cesium scandium telluride (CsSc₃Te₄) in R3̄m, (0001) face by r2SCAN => specific surface energy 0.34 J/m2
Hf₂TiO₃N₂ in Cmc2₁, (110) face by r2SCAN => ionisation energy 5.86 eV
cesium tantalum tungsten nitride (CsTaWN₄) in P3̄, (0001) face by r2SCAN+rVV10 => ionisation energy 4.38 eV
LiFePO4 in Pnma by r2SCAN+U => volume 10.4 A^3/atom; vs experiment: volume = 10.41 Å³/atom (293 K, diffraction)